Computed values

crystal & symmetry & functional & cell volume per atom [Å3/atom] & observed \\
\hline
orthorhombic hafnium germanate & Cmmm & LDA & 10.7 & HfGeO4 (I41/a): volume = 10.34 Å³/atom (diffraction) \\
orthorhombic scandium cobalt carbide Sc$_{3}$CoC$_{4}$ & Immm & SevenNet-0 (machine-learned potential) & 11.2 & volume = 11.11 Å³/atom (293 K, diffraction) \\